When CdLa (Pm-3m) is measured, the volume is 29.66 Å³/atom (diffraction). CdLa in Cmcm was studied in MACE-MPA-0 (machine-learned potential), where its volume equals 31 Å³/atom.
Nb2Pd in C2/m was studied in MACE-MPA-0 (machine-learned potential), where its volume equals 17 Å³/atom.
Within DFT-PBEsol, MgMnC2O6 in R-3 is found to have a volume of 10 Å³/atom.
Bi2In2OS5 in P1 was studied in DFT-PBEsol, where its volume equals 23 Å³/atom.
LaRuC2 in Amm2 was studied in DFT-PBEsol, where its volume equals 15 Å³/atom.
Cu2InPdSn8 in I4/mmm was studied in r²SCAN+rVV10, where its volume equals 24 Å³/atom.
Hf3N8Si3 in R-3m was studied in vdW-DF3-opt2, where its volume equals 11 Å³/atom.
Within DFT-PBEsol, Cu4TaTi in Immm (remark: doubtful: it relaxed to a cell whose proportions differ from the given one's by over 8%) is found to have a volume of 13 Å³/atom.
TiSi4C5 in R3m was studied in PET-OMat-S+D3(BJ) (machine-learned potential), where its volume equals 11 Å³/atom.
Within rVV10, MnRuTe4 in P2/m is found to have a volume of 26 Å³/atom.
BaF6Ge2 in Immm was studied in PET-MAD-S 1.6 (machine-learned potential), where its volume equals 17 Å³/atom.
Within DFT-PBEsol, CdZn4Se5 in R3m (-0.75% biaxial strain in the (0001) plane) is found to have a volume of 23 Å³/atom.
BiIn3Se6 in Pm was studied in r²SCAN+D3(BJ)+SOC, where its volume equals 27 Å³/atom.
ordered MnFeHf0.5Zr0.5Si2 in C222 was studied in r²SCAN+rVV10, where its volume equals 14 Å³/atom.
Within PET-OMat-S (machine-learned potential), cubic perovskite FeO3Sr in Pm-3m is found to have a volume of 12 Å³/atom.
AcAs4K2LaLi4 in C2/m was studied in DFT-r2SCAN, where its volume equals 25 Å³/atom.
Within rVV10, S2SnTe2Zr in P3m1 (-1.5% uniaxial strain parallel to [11-20]) is found to have a volume of 28 Å³/atom.
Within HSE06+D3(BJ), Ga4Se3S in Cm is found to have a volume of 23 Å³/atom.
Within TM, Au2GaLaZn in I-4m2 is found to have a volume of 21 Å³/atom.
In the lab, NaMgAs (P4/nmm) shows a volume of 23.18 Å³/atom (diffraction). Within PET-MAD-S 1.6 (machine-learned potential), NaMgAs in P-6m2 is found to have a volume of 26 Å³/atom.
Within DFT-PBEsol, O7SZn8 in P3m1 is found to have a volume of 13 Å³/atom.
Within PET-MAD-S 1.6 (machine-learned potential), AlB4N5 in I-4m2 is found to have a volume of 7 Å³/atom.
Within DFT-PBEsol, Hg3PbSe3Te in Cm is found to have a volume of 30 Å³/atom.
Cu3Ta in Fm-3m was studied in BEEF-vdW, where its volume equals 14 Å³/atom.
N2O2Pt in R-3m (under 3 GPa pressure) was studied in rVV10, where its volume equals 13 Å³/atom.
Within DFT-PBEsol, half-Heusler NbRuSb in F-43m (-1.2% biaxial strain in the (001) plane) is found to have a volume of 19 Å³/atom.
Within r²SCAN+D3(BJ), WMo3SSe7 in P3m1 is found to have a volume of 20 Å³/atom.
Within DFT-r2SCAN, Ba3Y in Pmm2 is found to have a volume of 52 Å³/atom.
ScInGa2N4 in R-3m (+2.4% biaxial strain in the (0001) plane) was studied in DFT-PBEsol, where its volume equals 11 Å³/atom.
CdCu2Se4Si in I-42m was studied in optB88-vdW, where its volume equals 23 Å³/atom.
TiMo5 in Cmmm was studied in EAM (force field), where its volume equals 16 Å³/atom.
Within DFT-r2SCAN, Ta2MoW3 in Cmmm is found to have a volume of 16 Å³/atom.